In experiments on In0.8Ga0.2P (alloy, F-43m), the band gap is 1.54 eV (single crystal, 300 K, direct, absorption). With HSE, we obtain for ordered In₀.₈Ga₀.₂P (I4̄) a computed lowest direct band-gap energy E_dir of 1.609 eV.
Calculations on Nb₂S₅ (C2/m) with r²SCAN (remark: doubtful: it relaxed to a cell whose proportions differ from the given one's by over 8%) yield a bulk modulus B0 of 19 GPa.
With r2SCAN+D3(BJ), we obtain for TaNb6VSe4 (I4mm) a V/N of 18.4 Å³/atom.
Calculations on ω-Nb (P6/mmm) with HSE yield a density of states within about 0.2 eV of the Fermi energy of 0.872 states/eV per atom and an average Fermi velocity of 4.997 10⁵ m/s.
Experiment gives CoFe (Pm-3m) a volume of 11.66 Å³/atom (diffraction). With GGA-PBEsol, we obtain for L10 CoFe a V/N of 10.9 Å³/atom.
With HSEsol, we obtain for ZnSn₂PbS₄ (Cm) (-1.5% biaxial strain parallel to (100)) a V/N of 24.0 Å³/atom.
With r2SCAN+rVV10, we obtain for TlSrFCl2 (P21/m) (remark: doubtful) a reciprocal of the direction-averaged inverse hole effective mass of 2.483 m_e.
As measured, Ni3Mn (Pm-3m) has an ordered moment of 3.18 μB (powder, for Mn, ordered, W = 0.905, neutron diffraction). With TM, we obtain for Cu3Au-type Ni₃Mn a density of states within about 0.2 eV of the Fermi energy of 0.753 states/eV per atom, an average Fermi velocity of 3.285 10⁵ m/s, a degree of spin polarisation around EF of 9.71 % and a maximum site-projected spin moment of 3.305 μB.
With EAM (force field), we obtain for Al₃Cu (P4/nmm) a V/N of 15.5 Å³/atom.
With N12, we obtain for CaVNiAs2 (I-4m2) a density of states within about 0.2 eV of the Fermi energy of 0.621 states/eV per atom, a degree of spin polarisation around EF of 36.02 % and a maximum site-projected spin moment of 0.698 μB.
With r²SCAN, we obtain for Ni2AuIn (P4/mmm) a density of states within about 0.2 eV of the Fermi energy of 0.311 states/eV per atom.
With r²SCAN, we obtain for Bi₃Zn₃MgCs (Pmm2) a formation enthalpy of -0.19 eV atom⁻¹.
Measurements on AlSb (F-43m) find a = 6.136 Å (sphalerite, 298 K) and a density of 4218 kg/m³ (298 K). Calculations on zincblende AlSb with r²SCAN yield a lattice parameter a of 6.177 angstrom, a crystal density of 4.191 g/cm^3, an average nearest-neighbor distance ⟨dNN⟩ of 2.675 angstrom and a shortest Al nearest-neighbor distance of 2.675 angstrom.
Calculations on Ga2AlIn4P7 (Imm2) with GGA-PBEsol yield a HV (empirical estimate) of 5.837 GPa, a vL (polycrystal) of 5.373 km s⁻¹, a transverse sound velocity vt of the polycrystalline aggregate of 2.985 km s⁻¹ and a Debye temperature derived from elastic moduli of 347.9 K.
With r²SCAN, we obtain for Nb₃CN₂ (Ima2) an electrical resistivity at 300 K of 34.7 micro-ohm cm.
With r²SCAN, we obtain for BaSrHgSb2 (Cmc21) a computed VBM–CBM gap of 0.37 eV.
With GGA-PBEsol, we obtain for ZnSiN₂ (R3m) a formation enthalpy of -0.60 eV atom⁻¹.
Calculations on Rh₄LaMg (F4̄3m) with r²SCAN yield a density of states within about 0.2 eV of the Fermi energy of 0.864 states/eV per atom, an orientationally averaged unscreened plasma frequency of 4.172 eV and a direction-averaged ρλ of 12.13 10⁻¹⁶ Ω m².
With GGA-PBEsol, we obtain for In3AlP2Sb2 (Pmm2) a V/N of 28.3 Å³/atom.
Calculations on GaAl₂Co₂Ir (I4/mmm) with GGA-PBEsol yield a bulk modulus B0 of 211 GPa.
Calculations on Nb₂TaTe₆H₃ (Cm) with SCAN+rVV10 (remark: doubtful) yield a reciprocal of the direction-averaged inverse hole effective mass of 0.423 m_e.
With r2SCAN+SOC, we obtain for ZnHfMg (P4/nmm) a V/N of 19.1 Å³/atom.
In the lab, unstrained GaSe (P63/mmc) shows a volume of 24.24 Å³/atom (diffraction). Calculations on gamma-GaSe (R3m) (+0.8% uniaxial strain along [1-100]) with HSE06+D3 yield a V/N of 25.1 Å³/atom.
Calculations on ordered In₀.₄Ga₀.₂Al₀.₄P (R3m) (pressurized to 1 GPa) with GGA-PBEsol (remark: without LO-TO splitting) yield a highest phonon wavenumber at q = 0 (without LO–TO splitting) of 457 cm-1.
With r²SCAN, we obtain for VNbB₈ (C2/m) (remark: without LO-TO splitting) a highest phonon wavenumber at q = 0 (without LO–TO splitting) of 884 cm-1.
With GFN1-xTB (tight binding), we obtain for PbTe (P6₃/mmc) (+0.8% [112̄0] uniaxial strain) a lowest zone-center optical phonon frequency (negative if imaginary) of 57.78 cm-1.
With GGA-PBEsol, we obtain for VTlK₂Se₄ (I4̄2m) a lowest zone-center optical phonon frequency (negative if imaginary) of 42.66 cm-1.
Calculations on AlSnRbF₆ (P1) with PET-MAD-S 1.6+D3(BJ) (machine-learned potential) (remark: doubtful) yield a formation enthalpy of -3.25 eV atom⁻¹.
With GGA-PBEsol, we obtain for SrCu2Te2 (I4/mmm) (remark: doubtful: the cell is unstable against strain in DFT) an elastic stiffness coefficient c11 of 106.2 GPa, an elastic stiffness coefficient c12 of 17.10 GPa, an elastic stiffness coefficient c13 of 37.76 GPa, an elastic stiffness coefficient c33 of 99.95 GPa and an elastic stiffness coefficient c44 of -14.20 GPa.
With PET-OMAD-S (machine-learned potential), we obtain for A15 HgZr₃ a vL (polycrystal) of 4.399 km s⁻¹, a transverse sound velocity vt of the polycrystalline aggregate of 2.407 km s⁻¹ and a Debye temperature derived from elastic moduli of 289.8 K.
Calculations on Na2CdSnTe4 (I-4) with r2SCAN+D3(BJ)-ATM yield a conduction-band effective mass of 0.29 m_e.
Experimentally, AlSeCl7 (P1) at ambient pressure has a volume of 28.02 Å³/atom (diffraction). Calculations on AlSeCl₇ (P1) (pressurized to 2 GPa) with MACE-MPA-0+D3(BJ) (machine-learned potential) yield a V/N of 24.2 Å³/atom.